{"compound": "LiGaSeS", "space_group": "I212121", "system": "+0.75% biaxial strain in the (001) plane", "method": "DFT-r2SCAN", "average volume per atom [Å³ per atom]": 21.7}
{"compound": "cubic Mg1 Ru4 Zr1", "space_group": "F-43m, #216", "method": "DFT-PBEsol", "average volume per atom [Å³ per atom]": 15.7}
{"compound": "monoclinic barium metaplumbate (BaPbO3)", "space_group": "C2/m, #12", "method": "r²SCAN+rVV10", "average volume per atom [Å³ per atom]": 17.5, "observed": "volume 15.47 Å³/atom (diffraction)"}
{"compound": "monoclinic Mg1 S1 Se1 Zn1", "space_group": "Cc, #9", "method": "PBEsol+D3", "average volume per atom [Å³ per atom]": 22.0}
{"compound": "trigonal S1 Te1 W1", "space_group": "P-3m1, #164", "system": "+1.6% equibiaxial strain in (0001)", "method": "r²SCAN+D3(BJ)", "average volume per atom [Å³ per atom]": 22.0}
{"compound": "Sc2VPd3", "space_group": "P2/m", "method": "PET-OMat-S (machine-learned potential)", "average volume per atom [Å³ per atom]": 17.3}
{"compound": "monoclinic As2 S1 Se2", "space_group": "C2/m, #12", "method": "DFT (LDA)", "average volume per atom [Å³ per atom]": 21.3}
{"compound": "Cs2AgBiCl6 double perovskite", "space_group": "Fm-3m", "method": "PET-OMAD-S (machine-learned potential)", "average volume per atom [Å³ per atom]": 30.4, "observed": "volume 31.43 Å³/atom (293 K, diffraction)"}
{"compound": "trigonal Cd1 Cl6 K1 Tl1", "space_group": "P312, #149", "method": "DFT-r2SCAN", "average volume per atom [Å³ per atom]": 30.3}
{"compound": "cubic Ga1 Mn1", "space_group": "Pm-3m, #221", "method": "DFT-r2SCAN", "average volume per atom [Å³ per atom]": 14.3}
{"compound": "tetragonal Al1 Mo1 Ti2", "space_group": "P4/mmm, #123", "method": "DFT-r2SCAN", "average volume per atom [Å³ per atom]": 16.0}
{"compound": "GaAlSeS", "space_group": "P3m1", "system": "-1% biaxial strain in the (0001) plane", "method": "PET-OMAD-S+D3(BJ) (machine-learned potential)", "average volume per atom [Å³ per atom]": 21.2}